{"formula": "AgLaW2Se8", "sg": "#82", "xc": "GGA-PBEsol", "remark": "doubtful: the gap is so narrow that the bands may be crossed or inverted", "calculated band gap [eV]": 0.04}
{"formula": "Cu2O", "sg": "#224", "experiment": "band gap 2.0 eV (bulk)", "xc": "r2SCAN+D3(BJ)", "calculated band gap [eV]": 0.80}
{"formula": "zinc-blende Si0.5Ge0.5", "sg": "#216", "experiment": "Si0.5Ge0.5 (alloy, amorphous): optical gap 1.45 eV (film, hydrogenated a-Si,Ge:H, about 50 at.% Ge, glow discharge, Tauc plot)", "xc": "GGA-PBEsol", "calculated band gap [eV]": 0.46}
{"formula": "ordered Mg2Hf0.5Ti0.5O4", "sg": "#17", "xc": "HSE", "calculated band gap [eV]": 5.35}
{"formula": "ZrTa2Si6", "sg": "#21", "case": "under biaxial strain of -0.8% in the (010) plane", "xc": "LAK", "calculated band gap [eV]": 0.00}
{"formula": "LaH2F", "sg": "#191", "case": "[11-20] axis strained uniaxially by +1%", "xc": "HSE06@PBE", "calculated band gap [eV]": 3.17}
{"formula": "rock-salt CaSe", "case": "[111] axis strained uniaxially by -1.2%", "experiment": "unstrained CaSe (NaCl type, Fm-3m): band gap 3.85 eV (single crystal, 2 K, indirect, X conduction band to Gamma valence band)", "xc": "PBE0", "calculated band gap [eV]": 3.67}
{"formula": "Li3TaO4", "sg": "#31", "case": "+1% strain along the [001] axis, no transverse cell relaxation", "experiment": "unstrained Li3TaO4 (alloy, Fm-3m): band gap 4.65 eV", "xc": "HSE", "calculated band gap [eV]": 7.00}